First-principles data

crystal, symmetry, observed, method, remark, result
K₃NiO₂, P4₁2₁2, -, r2SCAN, -, gap slope with pressure -15.8 meV/GPa; calculated gap slope with log volume 0.39 eV; calculated least direct gap slope with log volume 0.24 eV; log moment slope with log volume 0.22; hydrostatic bulk modulus 25.0 GPa
Ga₂NiO₆V, C2/c, -, r²SCAN+U, -, gap slope with pressure -11.3 meV/GPa; calculated gap slope with log volume 1.98 eV; calculated least direct gap slope with log volume 2.14 eV; log moment slope with log volume 0.21; hydrostatic bulk modulus 175 GPa
AsCa₆NP₂, P2₁/c, -, r2SCAN, -, gap slope with pressure 27.2 meV/GPa; calculated gap slope with log volume -1.41 eV; calculated least direct gap slope with log volume -1.41 eV; hydrostatic bulk modulus 51.7 GPa
Ba3Al2P4, C2/c, -, r²SCAN+rVV10, -, gap slope with pressure -38.5 meV/GPa; calculated gap slope with log volume 1.90 eV; calculated least direct gap slope with log volume 1.90 eV; hydrostatic bulk modulus 49.3 GPa
Ti2VO4, Fdd2, -, r²SCAN+U, -, gap slope with pressure 0.9 meV/GPa; calculated gap slope with log volume -0.15 eV; calculated least direct gap slope with log volume 2.41 eV; log moment slope with log volume 0.56; hydrostatic bulk modulus 171 GPa
C16H20NiO10, P-1, -, r²SCAN+rVV10, -, gap slope with pressure -81.7 meV/GPa; calculated gap slope with log volume 1.52 eV; hydrostatic bulk modulus 18.6 GPa
BiSe₂, C2/m, -, r²SCAN+rVV10, -, gap slope with pressure -59.6 meV/GPa; calculated gap slope with log volume 1.63 eV; calculated least direct gap slope with log volume 1.10 eV; hydrostatic bulk modulus 27.3 GPa
C₁₆H₂₆Cl₄N₂O₈Pt, P-1, -, r²SCAN+rVV10, -, gap slope with pressure -15.4 meV/GPa; calculated gap slope with log volume 0.26 eV; calculated least direct gap slope with log volume 0.26 eV; hydrostatic bulk modulus 17.1 GPa
AgAuO₄Sr₂, C2/m, -, r2SCAN, -, gap slope with pressure -7.5 meV/GPa; calculated gap slope with log volume 0.69 eV; calculated least direct gap slope with log volume -1.11 eV; hydrostatic bulk modulus 91.3 GPa
ZnCoSnO4, Imma, -, r²SCAN+U, -, gap slope with pressure 14.9 meV/GPa; calculated gap slope with log volume -2.41 eV; calculated least direct gap slope with log volume -2.41 eV; log moment slope with log volume 0.07; hydrostatic bulk modulus 162 GPa
K₄Er(P₃O₉)₂Cl·3H₂O, P6₃/m, -, r2SCAN, 4f levels left out, gap slope with pressure -2.0 meV/GPa; calculated gap slope with log volume 0.05 eV; calculated least direct gap slope with log volume 0.04 eV; hydrostatic bulk modulus 23.4 GPa
Fe₂MgO₆Pd, R3, -, r²SCAN+U, -, gap slope with pressure 4.3 meV/GPa; calculated gap slope with log volume -0.87 eV; calculated least direct gap slope with log volume -0.79 eV; log moment slope with log volume 0.04; hydrostatic bulk modulus 200 GPa
SnTe₄Zr, Cmc2₁, -, r²SCAN+rVV10, -, gap slope with pressure -81.6 meV/GPa; calculated gap slope with log volume 1.88 eV; calculated least direct gap slope with log volume 2.59 eV; hydrostatic bulk modulus 23.1 GPa
BaMgNiF6, P-31c, -, r²SCAN+U, -, gap slope with pressure 7.2 meV/GPa; calculated gap slope with log volume -0.50 eV; calculated least direct gap slope with log volume -0.52 eV; log moment slope with log volume -0.01; hydrostatic bulk modulus 69.0 GPa
OZn, P3m1, "OZn (hexagonal, P63mc): bulk modulus = 143 GPa (293 K, polycrystal average from single-crystal data); OZn (wurtzite, P63mc): pressure slope of the gap = 24.7 meV/GPa (6 K, A valence band)", r2SCAN, -, gap slope with pressure 9.8 meV/GPa; calculated gap slope with log volume -1.47 eV; calculated least direct gap slope with log volume -1.47 eV; hydrostatic bulk modulus 150 GPa
F₄FeNi, Pnc2, -, r²SCAN+U, -, gap slope with pressure 1.4 meV/GPa; calculated gap slope with log volume -0.15 eV; log moment slope with log volume 0.05; hydrostatic bulk modulus 109 GPa
AlCrIn₂S₆, C2/c, -, r2SCAN, -, gap slope with pressure 36.9 meV/GPa; calculated gap slope with log volume -2.70 eV; calculated least direct gap slope with log volume -2.15 eV; log moment slope with log volume 0.34; hydrostatic bulk modulus 73.0 GPa
Bi₂ClO₄Sm, P4/mmm, -, r2SCAN, 4f levels left out, gap slope with pressure -21.3 meV/GPa; calculated gap slope with log volume 1.44 eV; calculated least direct gap slope with log volume 2.42 eV; hydrostatic bulk modulus 67.9 GPa
cubic struvite analogue CsMgAsO₄·6H₂O, -, -, r2SCAN, -, gap slope with pressure 94.1 meV/GPa; calculated gap slope with log volume -4.44 eV; calculated least direct gap slope with log volume -4.95 eV; hydrostatic bulk modulus 47.2 GPa
GeO₃Sr, C2/c, GeO3Sr (Pm-3m): bulk modulus = 194 GPa (powder X-ray diffraction in a diamond anvil cell), r2SCAN, -, gap slope with pressure 42.4 meV/GPa; calculated gap slope with log volume -3.50 eV; calculated least direct gap slope with log volume -3.44 eV; hydrostatic bulk modulus 82.5 GPa
LaBiO3, Pnma, -, r2SCAN, -, gap slope with pressure 5.3 meV/GPa; calculated gap slope with log volume -0.48 eV; calculated least direct gap slope with log volume -0.83 eV; hydrostatic bulk modulus 91.6 GPa
zinc blende SZn, -, "pressure slope of the gap = 57 meV/GPa (β), bulk modulus = 77.1 GPa", r2SCAN, -, gap slope with pressure 58.7 meV/GPa; calculated gap slope with log volume -4.61 eV; calculated least direct gap slope with log volume -4.61 eV; hydrostatic bulk modulus 78.6 GPa
Cr₂O₈Zr, P-3m1, -, r²SCAN+rVV10, -, gap slope with pressure -62.0 meV/GPa; calculated gap slope with log volume 0.84 eV; calculated least direct gap slope with log volume -0.28 eV; hydrostatic bulk modulus 13.5 GPa
ScAs3O9, Cc, -, r2SCAN, -, gap slope with pressure 17.8 meV/GPa; calculated gap slope with log volume -0.67 eV; calculated least direct gap slope with log volume -0.35 eV; hydrostatic bulk modulus 37.5 GPa
Ag₃F₈Ta, C2/c, -, r2SCAN, -, gap slope with pressure -24.7 meV/GPa; calculated gap slope with log volume 1.18 eV; calculated least direct gap slope with log volume 1.18 eV; hydrostatic bulk modulus 47.7 GPa
Ba5Pt2O9, P321, -, r2SCAN, -, gap slope with pressure 11.7 meV/GPa; calculated gap slope with log volume -0.99 eV; calculated least direct gap slope with log volume -1.27 eV; hydrostatic bulk modulus 84.8 GPa
C₂HgIKN₂, Cmcm, -, r²SCAN+rVV10, -, gap slope with pressure -68.3 meV/GPa; calculated gap slope with log volume 1.28 eV; calculated least direct gap slope with log volume 1.53 eV; hydrostatic bulk modulus 18.7 GPa
Al₃Cs₂F₁₂K, R-3m, -, r2SCAN, -, gap slope with pressure 154 meV/GPa; calculated gap slope with log volume -6.76 eV; calculated least direct gap slope with log volume -6.76 eV; hydrostatic bulk modulus 43.8 GPa
C₇H₇CuNO₆, C2/c, -, r²SCAN+rVV10, -, gap slope with pressure 43.3 meV/GPa; calculated gap slope with log volume -1.10 eV; calculated least direct gap slope with log volume -1.10 eV; log moment slope with log volume 0.03; hydrostatic bulk modulus 25.5 GPa
Se₄SnY₂, Cmcm, -, r²SCAN+rVV10, -, gap slope with pressure -59.6 meV/GPa; calculated gap slope with log volume 3.23 eV; calculated least direct gap slope with log volume 3.97 eV; hydrostatic bulk modulus 54.1 GPa
O₆ScSr₂V, Fm-3m, -, r2SCAN, -, gap slope with pressure 10.1 meV/GPa; calculated gap slope with log volume -1.74 eV; calculated least direct gap slope with log volume -1.83 eV; hydrostatic bulk modulus 172 GPa
C₁₃H₈ClCuN₅O, P2₁/m, -, r²SCAN+rVV10, -, gap slope with pressure -9.1 meV/GPa; calculated gap slope with log volume 0.15 eV; calculated least direct gap slope with log volume 0.02 eV; hydrostatic bulk modulus 16.9 GPa